First-principles data

compound; symmetry; case; experimental value; method; result
CsFe2As2; I4/mmm, tetragonal; -; -; PBE; ΔEf -0.30 eV/atom
Zr3N4; C2/m, monoclinic; -; -; PBE; ΔEf -1.53 eV/atom
NaOH; Pnma, orthorhombic; -; NaOH (Cmcm): formation enthalpy -425.8 kJ/mol, or -1.471 eV/atom (powder, 298.15 K, solution calorimetry in water); PBE; ΔEf -1.32 eV/atom
Cs2KP7; P1, triclinic; -; -; r2SCAN; ΔEf -0.51 eV/atom
PbMg(TeO3)2; R-3, rhombohedral; -; -; r2SCAN; calculated band gap 2.14 eV
YTcN3; R3c, rhombohedral; -; -; r2SCAN; calculated band gap 0.00 eV
LiAg2F6; C2/c, monoclinic; -; -; r2SCAN; "theoretical density 4.79 g/cm^3; energy above the convex hull of competing phases 38 meV/atom; cohesion energy 3.06 eV/atom"
RbPdCrF6; Imma, orthorhombic; -; -; r²SCAN+U fit to orders, Monte Carlo; TC from Jij fitted to energies of spin configurations 52 K
CoFeF7; Imma, orthorhombic; -; -; r2SCAN; magnetization M 0.00 μB per atom
Mg2NiH4; C2/c, monoclinic; -; band gap 1.68 eV (low-temperature monoclinic, powder, resistivity and reflection); G0W0 from r²SCAN; "smallest direct quasiparticle gap from G0W0 on top of r2SCAN 2.61 eV; minimum direct gap minus fundamental gap from G0W0 on top of r2SCAN 0.11 eV"
AlNb3O6; C2/m, monoclinic; -; -; r2SCAN; "theoretical density 6.05 g/cm^3; energy above the convex hull of competing phases 171 meV/atom; cohesion energy 6.57 eV/atom; density of states at the Fermi level 0.08 per eV per atom"
AgMnO2; C2/m, monoclinic; start: r²SCAN; -; spin-polarised G0W0 from r²SCAN (with PBE+U's spin-orbit coupling added); "r2SCAN+G0W0 band gap with SOC 1.72 eV; energy separation between spin-up and spin-down conduction band minima from single-shot GW on r2SCAN with SOC 0.00 eV; energy of the lowest unoccupied d level above the conduction band minimum (G0W0 on r2SCAN, with SOC) 0.00 eV"